Simulation summary

Task: estimate the HSE06 result for Mo3N in #182 (at the lattice parameters of Ti3N) (remark: without LO-TO splitting).
Answer: maximum zone-center phonon frequency (no LO-TO splitting) 570 1/cm

Task: estimate the WC result for Ca3Cu2Zn2P4 in #164 (remark: without LO-TO splitting).
Answer: maximum zone-center phonon frequency (no LO-TO splitting) 324 1/cm

Task: estimate the rVV10 result for CdSn2I6 in #12 (-1% axial strain in the [100] direction) (remark: without LO-TO splitting).
Answer: maximum zone-center phonon frequency (no LO-TO splitting) 131 1/cm

In experiments on Cu3SbS4 (I-42m), the highest zone-centre phonon is 344 cm⁻¹ (film, Raman).
Task: estimate the SevenNet-l3i5 (machine-learned potential) result for famatinite Cu3SbS4 in I-42m (-1% uniaxial strain along [100]) (remark: without LO-TO splitting).
Answer: maximum zone-center phonon frequency (no LO-TO splitting) 307 1/cm

Task: estimate the PBEsol result for BaPt3Ge2 in #191 (remark: without LO-TO splitting).
Answer: maximum zone-center phonon frequency (no LO-TO splitting) 214 1/cm

When unstrained ZnS (F-43m) is measured, the highest zone-centre phonon is 277 cm⁻¹ (Raman scattering at room temperature).
Task: estimate the r2SCAN result for 4H-ZnS in P63mc (-2.4% uniaxial strain along [11-20]) (remark: without LO-TO splitting).
Answer: maximum zone-center phonon frequency (no LO-TO splitting) 344 1/cm

Q: What does HISS give for gamma titanium aluminide (-2% axial strain in the [001] direction) (remark: without LO-TO splitting)?
A: The maximum zone-center phonon frequency (no LO-TO splitting) is 320 1/cm.

Q: What does PBEsol give for BaLaCu2Zn2 in P-3m1 (remark: without LO-TO splitting)?
A: The maximum zone-center phonon frequency (no LO-TO splitting) is 161 1/cm.

When BiVO4 (C2/c) is measured, the highest zone-centre phonon is 820 cm⁻¹ (powder, symmetric V-O stretching, Raman-active modes only, Raman spectroscopy).
Task: estimate the MACE-MPA-0 (machine-learned potential) result for tetragonal scheelite BiVO4 in I41/a (remark: without LO-TO splitting).
Answer: maximum zone-center phonon frequency (no LO-TO splitting) 798 1/cm

Task: estimate the r2SCAN result for RuCo2Al3 in P4/mmm (remark: without LO-TO splitting).
Answer: maximum zone-center phonon frequency (no LO-TO splitting) 423 1/cm

Q: What does r2SCAN give for L10 VIr (under biaxial strain of +1% in the (100) plane, other dimensions fixed) (remark: without LO-TO splitting)?
A: The maximum zone-center phonon frequency (no LO-TO splitting) is 230 1/cm.

Q: What does PBEsol give for MgCo5 in P-62m (remark: without LO-TO splitting)?
A: The maximum zone-center phonon frequency (no LO-TO splitting) is 376 1/cm.